compound & symmetry & case & theory & remark & result & experiment \\
\hline
YGa2 & P6/mmm & -1.5% uniaxial strain along [0001] & r²SCAN & without LO-TO splitting & top optical phonon 277 cm-1 & - \\
O5TaV & Cmmm, no. 65 & 3 GPa & PBEsol & - & volume 17 Å³/atom & O5TaV (Pnma) at ambient pressure: volume = 16.19 Å³/atom (diffraction) \\
Ga3P2As & Cc & - & r²SCAN & - & computed band gap 1.8 eV & - \\
Ge3Pt5Si2Ti5 & R3m, no. 160 & - & PBEsol & - & hole mass (harmonic mean over directions) 0.698 m_e & - \\
Co6GePd2Si7 & Pm, no. 6 & - & PBEsol & - & density of states within about 0.4 eV of the Fermi level 0.433 states/eV per atom & - \\
MgCu2-type Al2Ca & - & 0.5 GPa & LDA & - & density of states within about 0.2 eV of the Fermi level 0.476 states/eV per atom & - \\
LaYAl2O6 & P4/mmm & +0.8% uniaxial strain along [001] & PBEsol & - & lattice constant a 5.261 Å; lattice constant c 3.748 Å; density 6.047 g/cm³; mean distance to the nearest neighbour 2.016 Å; shortest distance from Al to its first shell of neighbours 1.860 Å; longest distance from Al to its first shell of neighbours 1.874 Å & - \\
aluminum nitride (AlN) & P-6m2, no. 187 & - & rev-vdW-DF2 & doubtful & hole mass (harmonic mean over directions) 0.498 m_e & - \\